compound  space group  lab value  theory  mean atomic volume at T = 300 K from the PBEsol functional with lattice vibrations [Å³/atom]
alpha-LaC<sub>2</sub>  -  volume 16.95 Å³/atom (diffraction)  PBEsol, at 300 K with vibrations  16.66
In<sub>8</sub>Ag<sub>6</sub>Cu<sub>3</sub>Eu<sub>2</sub>  No. 166  -  PBEsol, at 300 K with vibrations  20.10
CoFeB<sub>2</sub>  No. 26  -  PBEsol, at 300 K with vibrations  7.70
β-Ga<sub>2</sub>O<sub>3</sub>  No. 12  volume 10.44 Å³/atom (273 K, diffraction)  PBEsol, at 300 K with vibrations  10.66